Calculated properties

crystal; space group; case; functional; remark; result; observed
Ba2SrTi3O9; Cmmm; -; PBEsol; -; E_f -3.27 eV atom⁻¹; -
TaW3S8; Imm2; -; GFN1-xTB (tight binding); -; volume per atom 16.8 Å^3/atom; -
Li3BiS3; R3c; -; LDA; doubtful: it includes the strain energy of another functional's geometry; E_f -1.05 eV atom⁻¹; -
SbPO5; Cc; -; PBE; doubtful; orientationally averaged effective hole mass (harmonic average) 6.082 m_e; -
N-phase NaNbO3; -; +0.75% uniaxial strain along [0001]; SevenNet-0 (machine-learned potential); -; "strain energy Es 0.301 meV atom⁻¹; σ (uniaxial, tension positive) 1.031 GPa"; -
LaPO4; P6222; -; PBEsol; -; "ρ_calc 4.040 g cm⁻³; average nearest-neighbor distance 1.698 Å; length of lattice vector a 7.201 Å; cell parameter along the c axis 6.421 Å; average La-site bond length (8 nearest neighbors) 2.510 Å"; "a = 7.1, c = 6.48 Å (hexagonal); LaPO4 (monazite, P21/c): density = 5.08 g/cm³ (calculated from cell)"
TaMoN2Br2; P-6m2; -; PBE; -; density of states N(E) averaged over approximately EF ± 0.2 eV 0.483 states/eV per atom; -
Fe2PtNi9; P4/mmm; +3% biaxial strain in the (100) plane; EAM (force field); -; volume per atom 11.3 Å^3/atom; -
Cu2CoSnS4; Fmm2; +2% uniaxial strain along [010]; LDA; -; net magnetization 0.00 Bohr magnetons per atom; -
Li2AuSn; F-43m; -; LDA; -; volume per atom 16.1 Å^3/atom; volume = 16.68 Å³/atom (diffraction)
fcc Cu; -; +1.5% biaxial strain in the (110) plane; PBE; -; volume per atom 12.2 Å^3/atom; unstrained Cu (Fm-3m): volume = 11.81 Å³/atom (diffraction)
Pt3SSe5; -; isolated sheet, on the lattice of Sn3SSe5; PBE; -; calculated band gap 1.17 eV; -
RuPdSi2; P21; -; r2SCAN; doubtful: it includes the strain energy of another functional's geometry; E_f -0.55 eV atom⁻¹; -
CuAlSiO4; I212121; at 3 GPa; TPSS; doubtful; orientationally averaged effective hole mass (harmonic average) 6.176 m_e; -
SnZnO2; Pm; at 1.5 GPa; r2SCAN+D3(BJ); -; calculated Eg^dir 0.600 eV; -
ScInN2; P4/mmm; -; r2SCAN; -; "C33 317.0 GPa; C44 140.7 GPa"; -